Computed values

tetragonal KLi2AsS4 (I-42m, no. 121); DFT (PBEsol) (remark: without LO-TO splitting); ω_max(Γ): 404 cm-1
hexagonal Ca3Al4Ga2 (P-62m, no. 189); DFT (PBEsol) (remark: without LO-TO splitting); ω_max(Γ): 267 cm-1
monoclinic ordered BCl0.5Br2.5 (Pm, no. 6), at 8 GPa; PET-MAD-S 1.6+D3(BJ) (machine-learned potential) (remark: without LO-TO splitting); ω_max(Γ): 903 cm-1
Al2LaZn3 (P6/mmm); DFT (PBEsol) (remark: without LO-TO splitting); ω_max(Γ): 319 cm-1
tetragonal tantalum monoarsenide (TaAs) (I4_1md, no. 109), +0.5% uniaxial strain along [001]; DFT (PBEsol) (remark: without LO-TO splitting); ω_max(Γ): 258 cm-1; vs measured: unstrained TaAs (non-centrosymmetric body-centred tetragonal, I41md): highest zone-centre phonon 260.9 cm⁻¹ (single crystal, 300 K, polarized Raman scattering)
BaCaPH (P63mc); PET-OMat-S+D3(BJ) (machine-learned potential) (remark: without LO-TO splitting); ω_max(Γ): 865 cm-1
rhombohedral rubidium hexachlorotitanate(IV) (Rb2TiCl6) (R-3, no. 148), on the lattice of Rb2ZrCl6; DFT (r2SCAN) (remark: without LO-TO splitting); ω_max(Γ): 324 cm-1
cubic RbKS (F-43m, no. 216); DFT (LDA) (remark: without LO-TO splitting); ω_max(Γ): 184 cm-1
rhombohedral zinc monoselenide (ZnSe) (R3m, no. 160); DFT (r2SCAN) (remark: without LO-TO splitting); ω_max(Γ): 243 cm-1; vs measured: ZnSe (zinc blende, F-43m): highest zone-centre phonon 205 cm⁻¹ (powder, 300 K, Raman scattering)
rhombohedral CsIrTe2 (R-3m, no. 166), +0.75% uniaxial strain along [0001]; DFT (r2SCAN) (remark: without LO-TO splitting); ω_max(Γ): 172 cm-1
monoclinic Mg2Cd2Hg2TeS5 (C2, no. 5), -1.5% uniaxial strain along [010]; DFT (PBEsol) (remark: without LO-TO splitting); ω_max(Γ): 334 cm-1
tetragonal VTl2F4 (I4/mmm, no. 139), +0.8% biaxial strain in the (001) plane; DFT (PBEsol) (remark: without LO-TO splitting); ω_max(Γ): 443 cm-1
W2TiMoSe8 (Pmm2); rVV10 (remark: without LO-TO splitting); ω_max(Γ): 309 cm-1
rhombohedral MnPtO3 (R-3, no. 148); DFT (PBEsol) (remark: without LO-TO splitting); ω_max(Γ): 549 cm-1
B19 TiAu (Pmma), -1% biaxial strain in the (100) plane; EAM (force field) (remark: without LO-TO splitting); ω_max(Γ): 215 cm-1
BaSr2S3 (Immm); PET-OMat-S (machine-learned potential) (remark: without LO-TO splitting); ω_max(Γ): 215 cm-1
cubic ordered FrCl0.25Br0.75 (Pm-3m, no. 221); DFT (r2SCAN) (remark: without LO-TO splitting); ω_max(Γ): 74 cm-1
rhombohedral In3AlPSb3 (R3m, no. 160); MACE-MPA-0 (machine-learned potential) (remark: without LO-TO splitting); ω_max(Γ): 382 cm-1
tetragonal Cs2HgSiSe4 (I-42m, no. 121); DFT (PBEsol) (remark: without LO-TO splitting); ω_max(Γ): 392 cm-1
tetragonal ordered Mg0.2Cd0.8S (I-4, no. 82); PET-OMAD-S+D3(BJ) (machine-learned potential) (remark: without LO-TO splitting); ω_max(Γ): 356 cm-1
Pb3Sn2Se4Te (R3m); DFT (LDA) (remark: without LO-TO splitting); ω_max(Γ): 155 cm-1
LiHTe (P21/m); DFT (r2SCAN) (remark: doubtful: it relaxed to a cell whose proportions differ from the given one's by over 8%; without LO-TO splitting); ω_max(Γ): 2116 cm-1
tetragonal LaNiGa3 (I-4m2, no. 119); hybrid DFT (HSE06) (remark: without LO-TO splitting); ω_max(Γ): 236 cm-1
tetragonal Zn2PdNi (P4/mmm, no. 123); DFT (r2SCAN) (remark: without LO-TO splitting); ω_max(Γ): 245 cm-1